DFT results

AgPdNi$_{3}$ (space group C2/c) / SevenNet-l3i5 (machine-learned potential) / volume 13 Å^3/atom
Ca4Ga6O13 (space group I-43m) / DFT-PBEsol / volume 16 Å^3/atom
CuAuBaGe$_{2}$ (space group I$\bar{4}$m2) / DFT-r2SCAN / volume 22 Å^3/atom
InHg$_{2}$AgTe$_{3}$Se (space group Cm) / DFT-HSE06 / volume 33 Å^3/atom
SrPbSn2O6 (space group R3) / r²SCAN+rVV10 / volume 15 Å^3/atom
SrPt2Al (space group R-3m) / optB88-vdW / volume 22 Å^3/atom
PdFe$_{7}$ (space group R$\bar{3}$m) / SevenNet-l3i5 (machine-learned potential) / volume 12 Å^3/atom
FeV$_{2}$ (space group P$\bar{3}$m1), under 5 GPa / HISS / volume 11 Å^3/atom
InCuSTe (space group I2$_{1}$2$_{1}$2$_{1}$) / PET-MAD-S 1.6 (machine-learned potential) / volume 25 Å^3/atom
Au$_{3}$GeS$_{4}$ (space group I$\bar{4}$2m) / SOGGA / volume 21 Å^3/atom
SnThNa$_{2}$S$_{4}$ (space group P2/m) / r²SCAN+SOC / volume 25 Å^3/atom
rhombohedral Bi$_{2}$Te$_{3}$ (space group R$\bar{3}$m), -2.4% uniaxial deformation along [1$\bar{1}$00] / GFN1-xTB (tight binding) / volume 30 Å^3/atom [measured: unstrained Bi2Te3 (R-3m): volume 33.87 Å³/atom (diffraction)]